| compound | symmetry | case | functional | remark | result | measured |
|---|---|---|---|---|---|---|
| beta-CoAl | - | - | PBEsol | - | average electron speed at the Fermi level 3.015 10⁵ m/s | - |
| Sb2Se | I41/amd | - | PET-OMAD-S (machine-learned potential) | - | E_form -0.07 eV/atom | - |
| Mg2GeSiN4 | P21 | - | PBEsol | - | mean bond length between the Mg site and its 4 nearest neighbours 2.090 Å | - |
| GeS | - | free-standing 2D crystal | HSE06 | - | theoretical bandgap energy 1.82 eV | - |
| ordered Sn0.375Ge0.0625Si0.5625 | R3m | - | GFN1-xTB (tight binding) | - | lowest zone-center optical phonon frequency (negative if imaginary) 17.87 cm^-1 | - |
| cubic HfO2 | Fm-3m | - | LDA | - | E_form -3.96 eV/atom | HfO2 (monoclinic, P21/c): formation enthalpy = -1144.7 kJ/mol (298 K) |
| NiPtCo6 | P-6m2 | ε_[11-20] = -1%, uniaxial | PBEsol | - | avg. transverse strain εT 0.284 % | - |
| Hg3SnSe2Te2 | C2/m | - | PBEsol | - | volumetric mass density 9.130 g/cm^3; ⟨dNN⟩ 2.834 Å; a-axis lattice constant 13.87 Å; length of lattice vector b 4.202 Å; unit-cell edge length c 7.197 Å; cell angle beta (conventional cell) 100.6 degrees | - |
| LiPO2H2 | C2/m | - | LDA | - | harmonic mean of the directional hole effective masses 3.221 m_0 | - |
| NiIrTi2Si2 | Pmn21 | biaxially strained by -3% in the (100) plane | r2SCAN | - | longest Ir–neighbour distance in the first coordination sphere 2.362 Å; (100) out-of-plane strain 2.992 % | - |
| ordered Hf0.25Ti0.75Si | Pm | biaxially strained by +1% in the (001) plane | PBEsol | - | volume 15.3 A^3/atom | - |
| Cu2CsBr3 | Cmcm | biaxially strained by -2.4% in the (001) plane | PBE | - | a-axis lattice constant 10.41 Å; length of lattice vector b 13.39 Å; unit-cell edge length c 5.442 Å; volumetric mass density 4.375 g/cm^3; ⟨dNN⟩ 2.669 Å; minimum first-shell coordination distance d_min of Cs 3.688 Å | Cu2CsBr3 (Cmcm): a = 9.871, b = 12.348, c = 5.813 Å (diffraction, on the paper's own axes) |
| Zn2Li | P6/mmm | - | PBEsol | without LO-TO splitting | highest Γ-point phonon frequency 312 cm^-1 | - |
| Ta3Ba2NaO10 | P4/mmm | - | SevenNet-l3i5+D3(BJ) (machine-learned potential) | without LO-TO splitting | highest Γ-point phonon frequency 914 cm^-1 | - |
| Bi2TiAlO6 | P4/mmm | - | SCAN | - | density of states N(E) averaged over approximately EF ± 0.2 eV 0.292 states/eV per atom | - |
| NbTiO4 | I-4m2 | biaxially strained by +1.2% in the (001) plane | HSE06 | - | theoretical bandgap energy 0.00 eV | - |
| SnSi9 | I-4m2 | - | LAK | - | me* 0.30 m_0 | - |
| ZnTe | - | (001) plane strained biaxially by -1.5%, remaining dimensions unchanged | LAK | - | energy difference ΔE with respect to the unstrained lattice 4.017 meV/atom; mean in-plane normal stress in the tension-positive convention -1.579 GPa | - |
| Si2Ge5C | P3m1 | - | GFN1-xTB (tight binding) | - | volume 20.9 A^3/atom | - |
| SnHfO4 | Cmmm | biaxially strained by +1% in the (001) plane | r2SCAN | - | energy difference ΔE with respect to the unstrained lattice 2.535 meV/atom; mean in-plane normal stress in the tension-positive convention 3.638 GPa | - |
| Cd2SnSe3 | I4/mmm | biaxially strained by -1.2% in the (100) plane | PW91 | - | density of states N(E) averaged over approximately EF ± 0.2 eV 0.162 states/eV per atom | - |
| zincblende Si0.5Ge0.5 | - | - | PBEsol | without LO-TO splitting | highest Γ-point phonon frequency 407 cm^-1 | Si0.5Ge0.5 (diamond-type random alloy, Fd-3m): highest zone-centre phonon = 490 cm⁻¹ (film, 300 K, Raman scattering) |
| MgGe3Zn2O6 | P3m1 | on the lattice of MgSn3Zn2O6 | rVV10 | - | theoretical Eg (direct) 0.960 eV | - |
| Zn2Ca | Imma | at p = 3 GPa | LDA | - | volume 18.2 A^3/atom | - |